When ordered Hf0.5Ti0.5O2 (space group Pmn21) is calculated with SCAN+rVV10 (remark: doubtful: it includes the strain energy of another functional's geometry), the energy of formation is -3.66 eV per atom. In experiments on HfTiO4 (orthorhombic alpha-PbO2 type, disordered, Pbcn), the formation enthalpy is -2034 kJ/mol (powder, 298 K, oxide-melt solution calorimetry with tabulated oxide enthalpies).
We ran r2SCAN on BeSe2 (space group C2/m) (remark: doubtful) and found that its energy of formation is -0.24 eV per atom.
We ran PBEsol on Sn2Co2Ni (space group P-6m2) (remark: not the ground state) and found that its energy of formation is -0.06 eV per atom.
When PtPdBa2H8 (space group C2/m) is calculated with r2SCAN, the energy of formation is -0.57 eV per atom.
We ran SOGGA on In6Cu3Hf2La (space group C2/m) and found that its energy of formation is -0.14 eV per atom.
When InVHfC (space group P-3m1) is calculated with r2SCAN+D3(BJ), the energy of formation is -0.61 eV per atom.
We ran r2SCAN on Al2Sr3As4 (space group C2/c) and found that its energy of formation is -1.18 eV per atom.
When NiPtIrTa (space group Pmmm) is calculated with PBEsol, the energy of formation is -0.57 eV per atom.
We ran optB88-vdW on MoTaB2 (space group Amm2) and found that its energy of formation is -0.64 eV per atom.
When Al6TaCu (space group P4/mmm) is calculated with MS2 (remark: doubtful: it includes the strain energy of another functional's geometry), the energy of formation is -0.10 eV per atom.
We ran optB88-vdW on NbLi3O4 (space group I4/mmm) and found that its energy of formation is -2.68 eV per atom.
We ran PBEsol on SnGa2Te (space group I-42d) and found that its energy of formation is -0.11 eV per atom.
We ran r2SCAN+D3(BJ) on AgPtC4N4 (space group Cmcm) and found that its energy of formation is 0.46 eV per atom.
We ran r2SCAN+rVV10 on InTi2S (space group R3m) and found that its energy of formation is -0.92 eV per atom.
When MgCdZn2Te4 (space group I-4) is calculated with SCAN (remark: doubtful: it includes the strain energy of another functional's geometry), the energy of formation is -0.60 eV per atom.
We ran HSE06 on MoNb5 (space group Cmmm) and found that its energy of formation is -0.05 eV per atom.